DFT results

When the (010) facet of monoclinic hafnium zirconium oxide HfZrO4 (P2_1/m, No. 11) (3.6 Å thick) is calculated with DFT (PBE), the calculated smallest direct gap is 3.828 eV. We ran DFT (PBE) on monoclinic indium gallium nitride InGaN2 (Cm, No. 8) and found that its volume is 13.8 Å³/atom. When the (001) facet of MnP-type PdGe (Pnma, No. 62) (12.4 Å thick) is calculated with r2SCAN meta-GGA, the density of states within about 0.2 eV of the Fermi level is 0.411 states/eV per atom. When the (101) facet of tetragonal strontium copper arsenide SrCu2As2 (I4/mmm, No. 139) (11.6 Å thick) is calculated with DFT (PBEsol), the density of states within about 0.2 eV of the Fermi level is 0.373 states/eV per atom. We ran DFT (PBEsol) on the (100) facet of monoclinic Co2GeSi (C2/m, No. 12) (11.6 Å thick) and found that its work function is 4.53 eV. We ran DFT (PBE) on the (100) facet of orthorhombic Nb2AsP (Imm2, No. 44) (6.8 Å thick) and found that its work function is 4.58 eV. As measured, In3P2Sb (alloy, F-43m) has a highest zone-centre phonon of 295 cm⁻¹ (film, room-temperature Raman scattering). When trigonal In3P2Sb (P3m1, No. 156) is calculated with DFT (PBEsol) (remark: without LO-TO splitting), the top optical phonon is 308 cm-1. When the neutral Sc vacancy (site 2 of 2) in monoclinic yttrium scandium indium nitride YSc2In2N5 (Cm, No. 8) (30-atom host supercell, chemical potentials taken from the elemental phases) is calculated with DFT (PBEsol), the defect formation energy is 9.28 eV. We ran DFT-LDA on Cu at the Ni position in beta-H2NiO2 (substituted fraction x = 1/9) (remark: doubtful) and found that its net spin moment of the cell is 15 μB and its largest spin moment on one atom is 1.561 μB. We ran DFT-LDA on Bi at the Sn position in orthorhombic Ti-Hg-Sn compound Ti2HgSn (Pmmm, No. 47) (25% Bi-doped) and found that its density of states within about 0.4 eV of the Fermi level is 0.791 states/eV per atom. When the (10-10) facet of trigonal platinum telluride PtTe2 (P-3m1, No. 164) (3.5 Å thick) is calculated with WC (remark: doubtful: it includes the strain energy of another functional's geometry), the surface energy is 0.42 J/m2. When the (11-20) surface of CdHgTe2 (R3m) (4.7 Å film) is calculated with DFT (PBE), the mean distance to the nearest neighbour is 2.781 Å, the distance between the film's outermost nuclei is 2.861 Å and the shortest distance between two atoms is 2.776 Å.